Simulation summary

According to vdW-DF3-opt2, RhV in #10 (+1% equibiaxial strain in (001)) has a volume of 13.6 Å³ per atom. In the lab, unstrained RhV (P4/mmm) shows a volume of 13.58 Å³/atom (diffraction).
At the r2SCAN+D3(BJ) level, Hg3As2I2 in C2/m (at 2 GPa) shows a longest distance from Hg to its first shell of neighbours of 3.024 Å and a change in volume of -6.566 %.